Computed values

formula	symmetry	system	theory	calculated bandgap [eV]	lab value
zinc hafnium oxide Zn$_{2}$HfO$_{4}$	C2/m	biaxial ε$_{∥}$ = +1%, (010) plane	DFT (PBEsol)	2.69	-
SrTe (strontium monotelluride)	P6$_{3}$/mmc	-2.4% strain applied along the [11$\bar{2}$0] axis	evGW0@r2SCAN	3.13	unstrained SrTe (Fm-3m): smallest direct gap 3.6 eV (optical spectroscopy)
Ga7As5Sb2	I-4m2	on the lattice of Al7As5Sb2	HSE06 hybrid DFT	0.80	-
hexagonal chromium disilicide	-	biaxial ε$_{∥}$ = -1.5%, (0001) plane	revM11	6.16	unstrained CrSi2 (P6222): band gap 0.3 eV (approximate)